Calculated properties

When IrOsGeAs₃ [Pm] is calculated with DFT-HSE06, the calculated smallest direct gap is 0.84 eV. We ran DFT-r2SCAN on CaPdSi3 [I4mm] (spin-orbit: if heavy) and found that its logarithmic moment ω_log of the Eliashberg spectral function at the r2SCAN level, after any spin-orbit correction is 18.7 meV, its r2SCAN London penetration depth λL in the clean limit, including any SOC correction is 49 nm, its ξ_clean (r²SCAN, incl. spin-orbit coupling correction, if any) is 204 nm, its r2SCAN Fermi-surface spread of the superconducting gap Δk, including any spin-orbit correction is 42 % and its λep⟨(ħω)²⟩ in r²SCAN, including any correction for spin–orbit coupling is 372 meV². When Ga₂GeSe [P4̄m2] is calculated with DFT-HSE06, the ΔHf is -0.33 eV per atom. When ordered Hg₀.₅Zn₀.₅Se [Pna2₁] is calculated with DFT-r2SCAN, the density ρ is 6.80 g/cm^3, the E_hull (compound itself excluded from the hull) is 12 meV per atom and the E_coh is 2.29 eV per atom. We ran r2SCAN with the coupling to phonons on delta′-dititanium nitride and found that its Sommerfeld coefficient γ (r2SCAN, SOC-corrected where applicable) is 3.90 mJ/(mol K²). When a (100) slab of GaNaTe₂ [I4/mcm] is calculated with r2SCAN+rVV10, the surface energy γ is 0.29 J m-2. When copper diphosphide [P2₁/c] (temperature: 300) is calculated with Boltzmann equation in r2SCAN, the κl,avg (300 K, phonon BTE, r2SCAN) is 2.85 W/m·K, the lattice contribution to the thermal conductivity along the least conducting axis at 300 K, calculated by solving the BTE with the r²SCAN functional is 2.54 W/m·K, the highest-to-lowest directional ratio of lattice thermal conductivity κl at 300 K obtained by solving the BTE with r2SCAN force constants is 1.34, the mean ratio of phonon line width to phonon frequency at 300 K (DFT-BTE, r2SCAN) is 3.30 % and the r2SCAN BTE coherent share of κ_lat at 300 K is 6.00 %. Experiment gives CuP2 (P21/c) a thermal conductivity of 3.57 W/(m K) (single crystal, along a, 300 K, less the electrons' part, steady-state comparative method). When Nb2VB6 [R-3m] is calculated with DFT-r2SCAN, the B0 is 272 GPa.